Calculated properties

Compound	Symmetry	System	observed	Theory	Remark	Highest optical phonon frequency at Γ [cm-1]
rock-salt CaO	Fm-3m	+1% biaxial strain in the (001) plane	unstrained CaO (Fm-3m): highest zone-centre phonon 311 cm⁻¹	PBEsol+D4	without LO-TO splitting	295
L10 FeNi	-	under +1.8% shear between [110] and [001]	-	DFT (PBEsol)	without LO-TO splitting	302
TiSiO4	Pmc21	-	-	MACE-MPA-0 (machine-learned potential)	without LO-TO splitting	1068
ordered Hg0.5Zn0.5Te	P-4m2	uniaxial strain ∥ [110]: -0.75%	-	PET-OMat-S+D3(BJ) (machine-learned potential)	without LO-TO splitting	175
zinc-blende GaSb	F-43m	+2.4% biaxial strain in the (110) plane, other dimensions held	GaSb (F-43m): highest zone-centre phonon 226 cm⁻¹ (by Raman scattering, on a bulk sample)	PBE+D4	doubtful: the pseudopotential, basis or grid may have caused an error; without LO-TO splitting	217
CaB6	Pm-3m	on the lattice of BaB6	CaB6 (Pm-3m): highest zone-centre phonon 1279 cm⁻¹ (powder, Raman at ambient pressure)	CHGNet 0.3.0 (machine-learned potential)	without LO-TO splitting	1058
Zn3SSe2	Imm2	-	-	DFT (PBE)	without LO-TO splitting	289
Sc2H3P3O9	P63/m	biaxial ε_∥ = +1.2%, (0001) plane	-	DFT (PBE)	without LO-TO splitting	2421
ZnGeN2	R3m	biaxial ε_∥ = -0.8%, (0001) plane	unstrained ZnGeN2 (Pna21): highest zone-centre phonon 785.9 cm⁻¹ (single crystal, polarized micro-Raman)	PET-OMAD-S (machine-learned potential)	without LO-TO splitting	769
ordered Ge0.75Sn0.25	P3m1	-	-	GFN1-xTB (tight binding)	without LO-TO splitting	248
BN	-	two-dimensional structure, biaxially strained in plane by +2%	-	Tersoff (force field)	without LO-TO splitting	1544
Zr2PbBaO6	Amm2	-	-	MACE-MPA-0+D3(BJ) (machine-learned potential)	without LO-TO splitting	722
ordered Rb0.5Na0.5HO	Pm	(001) in-plane biaxial strain of +3%, no out-of-plane cell relaxation	-	DFT (PBE)	without LO-TO splitting	3733
β-Si3N4	-	-	highest zone-centre phonon 1047 cm⁻¹ (Raman)	DFT (PBE)	without LO-TO splitting	1029
rhombohedral Bi2Se3	-	biaxial ε_∥ = +1.6%, (0001) plane	unstrained Bi2Se3 (R-3m): highest zone-centre phonon 174.5 cm⁻¹ (single crystal, Raman scattering)	PET-OMAD-S+D3(BJ) (machine-learned potential)	without LO-TO splitting	179
PbSrGe2O6	P4/mmm	-	-	PBE+D3(BJ)	without LO-TO splitting	634
Cu2O	Pn-3m	under +4.5% shear between [001] and [110]	unstrained Cu2O (cuprite, Pn-3m): highest zone-centre phonon 605 cm⁻¹ (single crystal, infrared reflectance with Kramers-Kronig transformation)	revPBE	without LO-TO splitting	598
Ga2InB2N5	I-4m2	-	-	PET-MAD-S 1.6 (machine-learned potential)	without LO-TO splitting	1011
AlInPt	F-43m	biaxial ε_∥ = +2.4%, (001) plane	-	DFT (PBEsol)	without LO-TO splitting	237
Na2KS3	Amm2	-	-	PET-MAD-S 1.6 (machine-learned potential)	without LO-TO splitting	489
SnCs2I6	Fm-3m	uniaxial strain ∥ [111]: -2%	-	DFT (PBE)	without LO-TO splitting	151
SnTiSrBaO6	Pmm2	-	-	DFT (LDA)	without LO-TO splitting	787
Fe2Pd	P63/mmc	-	-	SevenNet-l3i5 (machine-learned potential)	without LO-TO splitting	261
BiRuSr2O6	Fm-3m	-	-	PET-OMat-S (machine-learned potential)	not the ground state; without LO-TO splitting	703